[HSE] MoZn2Al (P4/mmm), +1.5% shear strain between [100] and [001]: DOS near E_F (about ±0.2 eV) = 0.410 states/eV per atom, average band velocity magnitude at E_F = 4.924 10⁵ m/s, strain-induced change in total energy = 1.037 meV per atom, shear stress = 1.589 GPa
[r²SCAN] AgCu2I4 (I-4): DOS near E_F (about ±0.2 eV) = 0.796 states/eV per atom
[DFT-LDA] ZrTaIr6 (P4/mmm): DOS near E_F (about ±0.2 eV) = 0.517 states/eV per atom
[HSE] InAl3N3Sb (Pm): DOS near E_F (about ±0.2 eV) = 0.119 states/eV per atom
[rev-vdW-DF2] SnCd3SSe3 (R3m): DOS near E_F (about ±0.2 eV) = 0.123 states/eV per atom
[HISS] HfTi2 (P-62m): DOS near E_F (about ±0.2 eV) = 0.494 states/eV per atom
[HISS] Au2InAg2Sb (P-4m2): DOS near E_F (about ±0.2 eV) = 0.265 states/eV per atom
[r²SCAN] Zr2CoSi2 (C2/m), ε_[100] = -2%, uniaxial: DOS near E_F (about ±0.2 eV) = 0.649 states/eV per atom, strain-induced change in total energy = 4.413 meV per atom, σ (uniaxial, tension positive) = -4.625 GPa
[HSE] Zr2CN (Pnnm): DOS near E_F (about ±0.2 eV) = 0.218 states/eV per atom
[GGA-PBEsol] MgHf3C (Pm-3m), in the unit cell of MgTi3C: DOS near E_F (about ±0.2 eV) = 0.407 states/eV per atom, intraband plasma frequency ω_p (isotropic average) = 4.636 eV, product of resistivity and electron mean free path, averaged over directions = 12.85 10⁻¹⁶ Ω m²
[HSE] NbPt2 (Immm): DOS near E_F (about ±0.2 eV) = 0.412 states/eV per atom, average band velocity magnitude at E_F = 7.987 10⁵ m/s
[r2SCAN+SOC] YHfPdCu (F-43m): DOS near E_F (about ±0.2 eV) = 0.666 states/eV per atom
[r2SCAN-L] LaY2NC2 (P-3m1), +2% (0001) biaxial strain: DOS near E_F (about ±0.2 eV) = 1.077 states/eV per atom, strain-induced change in total energy = 8.907 meV per atom, avg. in-plane stress (+ = tension) = 4.403 GPa
[mBEEF] HfAgSi (P-6m2): DOS near E_F (about ±0.2 eV) = 0.469 states/eV per atom, average band velocity magnitude at E_F = 3.155 10⁵ m/s
[r2SCAN+SOC] Sc2Au2CuZnAl2 (P-4m2): DOS near E_F (about ±0.2 eV) = 0.217 states/eV per atom
[GGA-PBEsol] PtAg (P-3m1): DOS near E_F (about ±0.2 eV) = 0.693 states/eV per atom, average band velocity magnitude at E_F = 5.261 10⁵ m/s, intraband plasma frequency ω_p (isotropic average) = 6.584 eV, ħω_p,ab = 7.097 eV, c-axis Drude plasma frequency = 5.416 eV, product of resistivity and electron mean free path, averaged over directions = 8.547 10⁻¹⁶ Ω m²
[DFT-LDA] Ta (Im-3m): DOS near E_F (about ±0.2 eV) = 1.384 states/eV per atom, average band velocity magnitude at E_F = 5.886 10⁵ m/s, intraband plasma frequency ω_p (isotropic average) = 8.932 eV, product of resistivity and electron mean free path, averaged over directions = 4.186 10⁻¹⁶ Ω m²; vs observed: plasma energy 7.2 eV (295 K, Drude fit)
[TPSS] Hf3ZrO (Pm-3m): DOS near E_F (about ±0.2 eV) = 0.689 states/eV per atom
[mBEEF] HfRuNiAl (F-43m): DOS near E_F (about ±0.2 eV) = 0.624 states/eV per atom, average band velocity magnitude at E_F = 4.169 10⁵ m/s
[WC] Zr2InN (P63/mmc), -0.75% uniaxial strain along [0001]: DOS near E_F (about ±0.2 eV) = 0.420 states/eV per atom
[vdW-DF3-opt1] Ti2TaRh3 (P4/mmm): DOS near E_F (about ±0.2 eV) = 0.988 states/eV per atom
[HSE] A15 V3Sn (Pm-3n), -0.5% (001) biaxial strain: DOS near E_F (about ±0.2 eV) = 0.816 states/eV per atom, strain-induced change in total energy = 1.002 meV per atom, avg. in-plane stress (+ = tension) = -2.010 GPa
[r2SCAN+SOC] RhAgCu4 (P4/mmm): DOS near E_F (about ±0.2 eV) = 0.627 states/eV per atom
[HSE] TiAuZn4 (P6/mmm), on the lattice of ZrAuZn4: DOS near E_F (about ±0.2 eV) = 0.435 states/eV per atom
[DFT-LDA] TiPt2S2Se4 (P3m1): DOS near E_F (about ±0.2 eV) = 0.303 states/eV per atom
[SCAN] CaMg2Ag2 (I4/mmm), +2% biaxial strain parallel to (100), zero out-of-plane strain: DOS near E_F (about ±0.2 eV) = 0.461 states/eV per atom
[DFT-LDA] PtNi2Al (I-4m2): DOS near E_F (about ±0.2 eV) = 1.234 states/eV per atom, average band velocity magnitude at E_F = 2.106 10⁵ m/s, max. atomic spin moment m_s = 0.000 μ_B
[HSE06+D3(BJ)] WTiS3Te (P3m1): DOS near E_F (about ±0.2 eV) = 0.212 states/eV per atom, spin polarisation in the vicinity of the Fermi level = 52.79 %, Hill shear modulus = 35.12 GPa, Hill Young's modulus E_H = 89.39 GPa, single-crystal elastic constant C11 = 188.2 GPa, single-crystal elastic constant C12 = 66.58 GPa
[HSE] ordered GeAs0.25P0.75 (I4mm): DOS near E_F (about ±0.2 eV) = 0.212 states/eV per atom
[r²SCAN] SrAu2In5 (C2/m): DOS near E_F (about ±0.2 eV) = 0.329 states/eV per atom, Hill shear modulus = 20.82 GPa, Hill Young's modulus E_H = 55.67 GPa, Voigt-Reuss-Hill Poisson ratio ν_VRH = 0.337, polycrystalline longitudinal sound velocity = 3.098 km s⁻¹, transverse acoustic velocity v_T in polycrystalline form = 1.537 km s⁻¹
[GGA-PBEsol] Hf3TiCN3 (P4/mmm): DOS near E_F (about ±0.2 eV) = 0.307 states/eV per atom, Hill shear modulus = 181.4 GPa, Hill Young's modulus E_H = 445.2 GPa, single-crystal elastic constant C11 = 518.4 GPa, single-crystal elastic constant C12 = 215.4 GPa, single-crystal elastic constant C13 = 107.5 GPa
[r2SCAN-L] SrMgCu2Ag2 (P-3m1): DOS near E_F (about ±0.2 eV) = 0.406 states/eV per atom